Task: estimate the AM05 result for triclinic Ca2MnCrF10 (space group P-1) (under 6 GPa).
Answer: maximum atom-resolved spin moment 3.543 Bohr magnetons

Task: estimate the HSE06 result for LiLa2RuO6 (space group P21/c) (-2.4% biaxial strain in the (001) plane).
Answer: maximum atom-resolved spin moment 2.111 Bohr magnetons and median ħω of optical transitions 8.488 eV
Experimentally, unstrained LiLa2RuO6 (P21/c) has an ordered moment of 2.2 μB (for Ru, give or take 0.2, by neutron diffraction).

Q: What does HSE06 give for triclinic AuFeClBr3 (space group P1)?
A: The maximum atom-resolved spin moment is 3.928 Bohr magnetons.

Q: What does r2SCAN+D3(BJ) give for monoclinic CuSnO2 (space group C2/m) ((010) in-plane biaxial strain of -4.5%)?
A: The maximum atom-resolved spin moment is 0.612 Bohr magnetons, the strain energy is 26.12 meV/atom and the average of the two in-plane principal stresses (tension taken as positive) is -6.099 GPa.

Q: What does HISS give for monoclinic CrGeF4 (space group C2/c) (under 3 GPa)?
A: The maximum atom-resolved spin moment is 3.321 Bohr magnetons.

Task: estimate the r2SCAN result for triclinic CrPtF6 (space group P-1) (ferromagnetic order).
Answer: maximum atom-resolved spin moment 2.730 Bohr magnetons

Q: What does rMS-RPBEl give for trigonal TlCdCrI6 (space group P312)?
A: The maximum atom-resolved spin moment is 3.083 Bohr magnetons.

Q: What does rev-vdW-DF2 give for CrSCl (space group P3m1) (at 6 GPa)?
A: The maximum atom-resolved spin moment is 2.870 Bohr magnetons, the spin-orbit-induced magnetic anisotropy energy (positive for an easy axis) is 0.014 meV/atom, the volumetric magnetocrystalline anisotropy K_mc (positive for easy axis, negative for easy plane) is 0.132 MJ/m³ and the orbital magnetic moment of the most magnetic element is -0.015 Bohr magnetons.

Q: What does LDA give for monoclinic MgMn2Cl6 (space group C2/m) (remark: not the ground state)?
A: The maximum atom-resolved spin moment is 4.482 Bohr magnetons.

Task: estimate the r2SCAN0 result for monoclinic CuCoP2O7 (space group C2) (under 16 GPa).
Answer: maximum atom-resolved spin moment 2.748 Bohr magnetons

Q: What does r2SCAN give for triclinic sodium manganese(III) oxide (NaMnO2) (space group P-1)?
A: The maximum atom-resolved spin moment is 3.655 Bohr magnetons.
In the lab, it shows an ordered moment of 2.92 μB (for Mn, neutron powder diffraction).

Task: estimate the rev-vdW-DF2 result for monoclinic H2VO3 (space group C2/c) (ferromagnetic order).
Answer: maximum atom-resolved spin moment 1.018 Bohr magnetons